First-principles data

Compound, Symmetry, Case, Method, Remark, Result, observed
K2BaIrO4, I-4m2, +1% biaxial strain in the (001) plane, AK13, -, net spin moment 0.00 μ_B/atom, -
Ti3PbO, Pm-3m, -, DFT-HSE06, -, average volume per atom 15.5 Å³/atom, -
cubic KOsO₃, -, -, LAK, -, formation enthalpy -1.45 eV/atom, -
InGa₇Te₂Se₆, "P3m1, No. 156", -, PET-OMat-S+D3(BJ) (machine-learned potential), -, average volume per atom 26.4 Å³/atom, -
NiAs-type barium oxide, -, at a pressure of 8 GPa, GLLB-SC, doubtful, hole conductivity effective mass (directional harmonic mean) 0.975 m_e, -
zinc metagermanate, "R32, No. 155", -, r²SCAN+rVV10, -, formation enthalpy -1.77 eV/atom, -
36H-SiC, P3m1, "-2.25% biaxial strain in the (0001) plane, other dimensions held", DFT-HSE06, -, mean distance to the closest neighbouring atom 1.849 Å; smallest first-neighbour distance of silicon 1.848 Å; distance from silicon to the furthest atom in its first coordination sphere 1.877 Å, -
B5P2AsSb2, P1, P1 order with 56% unlike pairs, MACE-MPA-0 (machine-learned potential), -, v_L (polycrystal) 6.650 km s⁻¹; transverse acoustic velocity v_T in polycrystalline form 3.450 km s⁻¹; Debye temperature from elastic constants 469.6 K, -
hexagonal tungsten disilicide, -, under uniaxial strain of -1% in the [0001] direction, PET-OMat-S (machine-learned potential), -, average volume per atom 13.6 Å³/atom, unstrained WSi2 (I4/mmm): volume = 13.48 Å³/atom (diffraction)
Ag₁₂CuAu, "Cmmm, No. 65", -, DFT-r2SCAN, -, cell parameter a 4.072 Å; lattice constant b 28.56 Å; c-axis length 4.076 Å; density ρ 10.89 g/cm^3; mean distance to the closest neighbouring atom 2.856 Å; smallest first-neighbour distance of gold 2.825 Å, -
C₄Cl₄S₃, "P1̄, No. 2", at a pressure of 1 GPa, DFT (LDA), -, hole conductivity effective mass (directional harmonic mean) 2.777 m_e, -
Ga4SbAs3, Cm, +3% uniaxial strain along [001], DFT-PBEsol, -, average volume per atom 24.5 Å³/atom, -
Ca3Ni7SiGe, R-3m, R-3m order with 100% unlike pairs, DFT-PBEsol, -, formation enthalpy -0.39 eV/atom, -
Ir₇Pt, "Fmm2, No. 42", -, DFT-PBEsol, -, average volume per atom 14.3 Å³/atom, -
CeAsSb, P4/nmm, -, DFT-r2SCAN, -, average volume per atom 25.5 Å³/atom, -
CsKIn2Pb2, P4mm, -, DFT-r2SCAN, "doubtful: the k-mesh, or the interpolation on it, may be too coarse", D(E) averaged from about 0.2 eV below to about 0.2 eV above E_F 0.191 states/eV per atom, -